MnP-type VS, -1.6% [100] uniaxial strain by GGA-PBEsol -> mean atomic volume 13.0 A^3/atom; vs lab value: unstrained VS (Pnma): volume 14.11 Å³/atom (diffraction)